CaGeN (C2/m)
functional: r²SCAN
net magnetic moment: 0.00 μB/atom

monoclinic cesium tin chloride (P21/c, #14)
functional: DD-r2SCANH with spin-orbit coupling
calculated band gap: 4.75 eV
lab value: optical gap = 3.33 eV (at room temperature, by UV-visible absorption spectroscopy, on a powder)

TiW7 (P4/mmm)
functional: r²SCAN
net magnetic moment: 0.00 μB/atom

AcAgBi2 (P4/nmm), (110) surface
functional: r2SCAN+rVV10
surface energy: 0.84 J/m2

Mn5Co3 (Cmmm), (221) surface
functional: r²SCAN
surface energy: 2.29 J/m2

Bi3In2Se7I (Pnma)
functional: HSE06, with r2SCAN's spin-orbit correction
calculated band gap in the cell: 1.41 eV

Ag2Ga2Se3S (C2)
functional: r²SCAN
energy to give off solid Se: 0.77 eV per Se atom
mass that the first step gives off as Se: 19.0 %

Y3Ag (Pnma), (110) surface
functional: r²SCAN
work function: 3.30 eV